First-principles data

Compound & Space group & Case & Theory & Remark & Result & experimental value \\
\hline
CuGeAsTe & Pca2₁ & - & r2SCAN & - & formation enthalpy -0.07 eV/atom & - \\
YMgO & Cmce & - & r2SCAN & - & energy width ΔE of the transparent range above the lowest plasmon resonance 0.15 eV; hyperbolic bandwidth 1.29 eV; chroma √(a*² + b*²) 1; lightness L* 87.2; color coordinate a* 0.00; CIE 1976 colour parameter b* 0.0 & - \\
Sc2BiS & R-3m & - & r2SCAN with the coupling to phonons & - & r2SCAN Sommerfeld coefficient 7.41 mJ/(mol K²) & - \\
In2AlP3 & I-4m2 & - & Boltzmann equation in the hybrid HSE06 & - & coherence fraction κ_C/κ_L at room temperature (HSE06, BTE) 0.26 %; max-to-min anisotropy ratio of the phonon thermal conductivity at room temperature from HSE06 BTE calculations 1.43; lowest directional lattice thermal conductivity at room temperature from the Boltzmann transport equation with HSE06 28.08 W/(m·K); average phonon linewidth as a percentage of frequency at room temperature from a BTE calculation at the HSE06 level 0.46 %; orientationally averaged κ_ph at room temperature from the BTE with HSE06 force constants 36.21 W/(m·K); orientation-averaged phonon thermal conductivity at room temperature for a crystallite size of 20 nm, calculated with the HSE06 hybrid functional 4.41 W/(m·K) & - \\
TbPt₂Cu₃ & P6/mmm & - & r2SCAN & - & hyperbolic bandwidth 0.00 eV; chroma √(a*² + b*²) 7; lightness L* 81.6; color coordinate a* 0.00; CIE 1976 colour parameter b* 7; smallest eigenvalue of the plasma frequency tensor 3.99 eV & - \\
SrAs3 & C2/m & - & r2SCAN & - & V/N 25.5 Å^3/atom & - \\
beta-Mn₂V₂O₇ & C2/m & - & r2SCAN+U & - & V/N 12.7 Å^3/atom & volume 12.85 Å³/atom (diffraction) \\
Ra₃Sr₃Sb₂N₂ & P6₃/mmc & - & r2SCAN+rVV10 & - & formation enthalpy -1.01 eV/atom & - \\
YHf₄N₅ & I4/m & - & r2SCAN & - & formation enthalpy -1.89 eV/atom & - \\
SrLaMgTaO₆ & Pc & (10-1) surface plane & r2SCAN+rVV10 & - & surface energy 1.65 J m⁻² & - \\
Be₂Sn₂As₃P & C2 & (11-1) surface plane, another cut of the same face & r2SCAN & - & surface energy 0.88 J m⁻² & - \\
NaFe₂Mo₃O₁₂ & P-1 & - & r2SCAN+U & without LO-TO splitting & ω_max(Γ) 965 cm-1 & - \\